Simulation summary

We ran RPBE on α-WB in I41/amd and found that its bulk modulus B is 332 GPa. In experiments on it, the bulk modulus is 381 GPa (powder, radial X-ray diffraction in a diamond anvil cell to 36 GPa).

We ran rev-vdW-DF2 on cubic ErPdBi in No. 216 and found that its bulk modulus B is 87 GPa.

When hcp Co in P63/mmc is calculated with r²SCAN0, the bulk modulus B is 125 GPa. In experiments on it, the bulk modulus is 191.4 GPa (isothermal).

We ran r²SCAN+U on monoclinic CaFeSi2O6 in No. 15 and found that its bulk modulus B is 117 GPa. Experimentally, it has a bulk modulus of 117 GPa (monoclinic clinopyroxene, single crystal, 300 K, single-crystal XRD in diamond anvil cell).

We ran BEEF-vdW on monoclinic Cu6Sn5 in No. 15 and found that its bulk modulus B is 70 GPa. Experiment gives it a bulk modulus of 84.4 GPa (ultrasonic pulse-echo).

We ran optB86b-vdW on D03 Fe3Ga and found that its bulk modulus B is 187 GPa.

When brucite Mg(OH)2 in P-3m1 is calculated with PBE+D3, the bulk modulus B is 56 GPa. As measured, it has a bulk modulus of 36.7 GPa (brucite (CdI2-type, trigonal), single crystal, 300 K, Brillouin spectroscopy).

We ran r²SCAN on cubic zirconium tungstate in No. 198 and found that its bulk modulus B is 100 GPa. In experiments on it, the bulk modulus is 75.5 GPa (alpha, cubic, single crystal, 300 K, pulse-echo ultrasound).

We ran GGA-PBEsol on iron aluminate spinel and found that its bulk modulus B is 198 GPa. Experiment gives FeAl2O4 (Fd-3m) a bulk modulus of 211 GPa.

We ran vdW-DF3-opt2, Reuss's bound, as under hydrostatic pressure on CaTiSiO5 in C2/c and found that its bulk modulus B is 125 GPa. When CaTiSiO5 (C2/c) is measured, the bulk modulus is 131.4 GPa (titanite structure, A2/a, isothermal, high-pressure phase, fit to data above 3.6 GPa, K' fixed at 4, high-pressure X-ray diffraction).

When ilmenite (iron(II) titanate) is calculated with r²SCAN, the bulk modulus B is 203 GPa. When it is measured, the bulk modulus is 177 GPa (high-pressure X-ray diffraction).

When rhombohedral bismuth telluride in No. 166 is calculated with optB88-vdW, the bulk modulus B is 27 GPa. Experimentally, it has a bulk modulus of 32.5 GPa (alpha, rhombohedral tetradymite).

When smithsonite (ZnCO3) in R-3c is calculated with optB86b-vdW, the bulk modulus B is 128 GPa. Experimentally, ZnCO3 (R-3c) has a bulk modulus of 124 GPa.

We ran optB88-vdW on AlB2-type TaB2 in P6/mmm and found that its bulk modulus B is 300 GPa. Experiment gives TaB2 (P6/mmm) a bulk modulus of 336.3 GPa (AlB2-type hexagonal, powder, equation of state from high-pressure X-ray diffraction).

We ran vdW-DF2 on rutile SnO2 in P42/mnm and found that its bulk modulus B is 151 GPa. Measurements on it find a bulk modulus of 203 GPa (rutile).

We ran r²SCAN+U on spinel cobalt(II,III) oxide and found that its bulk modulus B is 220 GPa. When Co3O4 (Fd-3m) is measured, the bulk modulus is 190 GPa.

We ran HSE on β-iron monoboride in No. 62 and found that its bulk modulus B is 166 GPa. When it is measured, the bulk modulus is 248 GPa (powder, X-ray diffraction in a diamond anvil cell to 24 GPa).

We ran rVV10 on monoclinic niobium triselenide in No. 11 and found that its bulk modulus B is 45 GPa.

We ran AM05 on hexagonal Cs2W3O9(TeO3) in No. 173 and found that its bulk modulus B is 47 GPa.

We ran revPBE on wolframite-type manganese tungstate and found that its bulk modulus B is 103 GPa. In the lab, it shows a bulk modulus of 131 GPa (single crystal, high-pressure single-crystal diffraction of Macavei and Schulz).

We ran BLYP on cubic yttrium dialuminide in No. 227 and found that its bulk modulus B is 71 GPa. Experiment gives it a bulk modulus of 80 GPa.

We ran AM05 on chalcopyrite zinc silicon phosphide in No. 122 and found that its bulk modulus B is 91 GPa. In the lab, it shows a bulk modulus of 97.5 GPa (powder).

We ran vdW-DF-cx, Reuss's bound, as under hydrostatic pressure on orthorhombic barium zinc fluoride in No. 36 and found that its bulk modulus B is 53 GPa.

When cubic perovskite TlMnCl3 in Pm-3m is calculated with optB88-vdW, the bulk modulus B is 39 GPa.

We ran PET-OMat, Reuss's bound at 300 K, on a structure that the potential relaxed and DFT didn't on spinel ZnCr2S4 in Fd-3m and found that its bulk modulus B is 84 GPa. Measurements on it find a bulk modulus of 96 GPa (300 K, synchrotron powder XRD in a diamond anvil cell with helium).

We ran HSEsol on NASICON-type RbTi2(PO4)3 and found that its bulk modulus B is 137 GPa. In experiments on it, the bulk modulus is 104 GPa (R-3c, single crystal, high-pressure single-crystal XRD).

When cubic perovskite potassium cobalt fluoride is calculated with r²SCAN+U, the bulk modulus B is 82 GPa. In experiments on KCoF3 (Pm-3m), the bulk modulus is 79 GPa (from the measured elastic constants of Rousseau et al. 1974).

When hexagonal cadmium selenide is calculated with AM05, the bulk modulus B is 49 GPa. In the lab, CdSe (P63mc) shows a bulk modulus of 53 GPa.

When A15 niobium-tin is calculated with PET-OMat, Reuss's bound at 300 K, on a structure that the potential relaxed and DFT didn't, the bulk modulus B is 141 GPa. Experimentally, it has a bulk modulus of 165 GPa (A15, 35 K, adiabatic).

When tetragonal cadmium silicon phosphide in No. 122 is calculated with HSEsol, the bulk modulus B is 89 GPa. In experiments on it, the bulk modulus is 97 GPa (chalcopyrite).

When Na3Li(SO4)2·6H2O in R3c is calculated with HSE, the bulk modulus B is 31 GPa.

We ran r²SCAN, Reuss's bound at 300 K on orthorhombic iron diselenide and found that its bulk modulus B is 120 GPa. When it is measured, the bulk modulus is 114.1 GPa (marcasite-type orthorhombic, single crystal, 300 K, single-crystal X-ray microdiffraction in diamond anvil cell).